{"compound": "PbZrNAs", "space_group": "P3m1", "method": "r2SCAN+rVV10", "density of states within about 0.2 eV of the Fermi level [states/eV per atom]": 0.382, "mean Fermi velocity [10⁵ m/s]": 7.581}
{"compound": "NbZrCN", "space_group": "R3m, #160", "system": "-1% biaxial strain in the (0001) plane", "method": "PBE", "density of states within about 0.2 eV of the Fermi level [states/eV per atom]": 0.334, "mean Fermi velocity [10⁵ m/s]": 6.629, "energy relative to the unstrained cell [meV/atom]": 4.021, "mean in-plane stress, positive in tension [GPa]": -5.434}
{"compound": "HfTi2C3", "space_group": "P-3m1", "method": "WC", "density of states within about 0.2 eV of the Fermi level [states/eV per atom]": 0.151}
{"compound": "AlMg₄Sb", "space_group": "R3̄m, #166", "method": "PBEsol", "remark": "doubtful", "density of states within about 0.2 eV of the Fermi level [states/eV per atom]": 0.239}
{"compound": "GeTiCSn", "space_group": "R3m, #160", "method": "optB86b-vdW", "density of states within about 0.2 eV of the Fermi level [states/eV per atom]": 0.649, "mean Fermi velocity [10⁵ m/s]": 4.428}
{"compound": "CaY2CrO6", "space_group": "R-3", "system": "at 8 GPa", "method": "LDA", "density of states within about 0.2 eV of the Fermi level [states/eV per atom]": 0.533, "spin polarisation near the Fermi level [%]": 100, "largest spin moment on one atom [μB]": 1.829}
{"compound": "MoB", "space_group": "I41/amd", "system": "-2.4% biaxial strain in the (001) plane, other dimensions held", "method": "LDA", "remark": "doubtful: the average over energy may be far from the value at the Fermi level itself, and can even change the other way", "density of states within about 0.2 eV of the Fermi level [states/eV per atom]": 0.302}
{"compound": "GaMnPt₂", "space_group": "Fm3̄m, #225", "method": "PBE", "density of states within about 0.2 eV of the Fermi level [states/eV per atom]": 0.511, "mean Fermi velocity [10⁵ m/s]": 6.145, "spin polarisation near the Fermi level [%]": -17.96, "largest spin moment on one atom [μB]": 3.616}
{"compound": "B2 FeCo", "space_group": "Pm3̄m, #221", "system": "-1% biaxial strain in the (001) plane", "observed": "unstrained Fe0.5Co0.5 (B2, Pm-3m): ordered moment = 3 μB (for Fe, ordered alloy, approximate value, polarised neutron diffraction)", "method": "PBE", "density of states within about 0.2 eV of the Fermi level [states/eV per atom]": 0.731, "mean Fermi velocity [10⁵ m/s]": 3.784, "spin polarisation near the Fermi level [%]": -57.12, "largest spin moment on one atom [μB]": 2.768, "energy relative to the unstrained cell [meV/atom]": 2.110, "mean in-plane stress, positive in tension [GPa]": -2.655}
{"compound": "SrPd2Sb2", "space_group": "I4/mmm", "system": "on the lattice of SrPd2Ge2", "method": "r2SCAN", "density of states within about 0.2 eV of the Fermi level [states/eV per atom]": 0.308}
{"compound": "AlCu₂Ni", "space_group": "P2/m, #10", "system": "+1% biaxial strain in the (001) plane", "method": "LDA", "density of states within about 0.2 eV of the Fermi level [states/eV per atom]": 0.453, "mean Fermi velocity [10⁵ m/s]": 5.299}
{"compound": "MoOsK₂O₆", "space_group": "P4/mmm, #123", "method": "vdW-DF-cx", "density of states within about 0.2 eV of the Fermi level [states/eV per atom]": 0.289}
{"compound": "NbSrO₂Se", "space_group": "P4/mmm, #123", "system": "at 15 GPa", "method": "AM05", "remark": "doubtful", "density of states within about 0.2 eV of the Fermi level [states/eV per atom]": 0.266}
{"compound": "phi-In₂Ag", "space_group": "I4/mcm, #140", "system": "+1.6% biaxial strain in the (001) plane, other dimensions held", "method": "PBEsol", "remark": "doubtful: the k-mesh, or the interpolation on it, may be too coarse", "density of states within about 0.2 eV of the Fermi level [states/eV per atom]": 0.421}
{"compound": "Cu", "space_group": "Fm-3m", "observed": "shear modulus = 45 GPa (approximate), Young's modulus = 124 GPa (wire), C11 = 168.4 GPa (single crystal, 300 K), C12 = 121 GPa (fcc, single crystal)", "method": "PBEsol", "density of states within about 0.2 eV of the Fermi level [states/eV per atom]": 0.296, "mean Fermi velocity [10⁵ m/s]": 10.96, "shear modulus (Hill average) [GPa]": 58.58, "Young's modulus (Hill average) [GPa]": 157.1, "elastic constant C11 [GPa]": 204.4, "elastic constant C12 [GPa]": 144.6}
{"compound": "B2 RuTi", "system": "-0.8% biaxial strain in the (110) plane", "method": "LDA", "density of states within about 0.2 eV of the Fermi level [states/eV per atom]": 0.275, "mean Fermi velocity [10⁵ m/s]": 6.732}
{"compound": "PtTiS₂Se₂", "space_group": "P3m1, #156", "method": "PBE+D3(BJ)", "density of states within about 0.2 eV of the Fermi level [states/eV per atom]": 0.350}
{"compound": "Sn3SiGe4", "space_group": "R3", "system": "+2% biaxial strain in the (0001) plane", "method": "r2SCAN", "density of states within about 0.2 eV of the Fermi level [states/eV per atom]": 0.289, "energy relative to the unstrained cell [meV/atom]": 5.548, "mean in-plane stress, positive in tension [GPa]": 1.852}
{"compound": "In₃Ge₂", "space_group": "C2/m, #12", "method": "PBE", "density of states within about 0.2 eV of the Fermi level [states/eV per atom]": 0.443}
{"compound": "Al₂SrSi₂", "space_group": "P3̄m1, #164", "system": "at 3 GPa", "method": "PBE", "density of states within about 0.2 eV of the Fermi level [states/eV per atom]": 0.136}
{"compound": "PbAg₂PAs", "space_group": "P4mm, #99", "method": "PBEsol", "remark": "doubtful", "density of states within about 0.2 eV of the Fermi level [states/eV per atom]": 0.433}
{"compound": "FeInNP", "space_group": "Pmm2, #25", "system": "-3% biaxial strain in the (001) plane", "method": "PBEsol", "remark": "doubtful", "density of states within about 0.2 eV of the Fermi level [states/eV per atom]": 0.540, "energy relative to the unstrained cell [meV/atom]": 21.18}
{"compound": "ZnTi", "space_group": "R3̄m, #166", "method": "r2SCAN", "density of states within about 0.2 eV of the Fermi level [states/eV per atom]": 0.644, "mean Fermi velocity [10⁵ m/s]": 3.751}
{"compound": "WTaS₃Se", "system": "two-dimensional (2D) nanosheet, -1% uniaxial strain in its plane, at right angles to a shortest lattice vector", "method": "PBE", "density of states within about 0.2 eV of the Fermi level [states/eV per atom]": 0.496, "energy relative to the unstrained cell [meV/atom]": 1.249, "uniaxial stress, positive in tension [N/m]": -1.134}